compound  symmetry  system  theory  κ_L,c(300 K) from DFT (r2SCAN) + phonon BTE [W m-1 K-1]  observed
Ag2PdO3  Cm  temperature: 300  r2SCAN  3.87  -
MoSiP₂S  #156  temperature: 300  r2SCAN+rVV10  3.80  -
half-Heusler SnCoTa  #216  temperature: 300  r2SCAN  23.22  thermal conductivity = 5.7 W/(m K) (300 K, less the electrons' part)
VCaKO₄  #2  temperature: 300  r2SCAN  0.83  -
Ga₂PtO₅  #12  temperature: 300  r2SCAN  14.79  -
NaAlO2  P63/mmc  temperature: 300, grain: 20  r2SCAN  13.17  -
Mo2SiSe2S4  P-3m1  temperature: 300  r2SCAN+rVV10  1.06  -
GaSi₄As  #44  temperature: 300  r2SCAN  37.91  -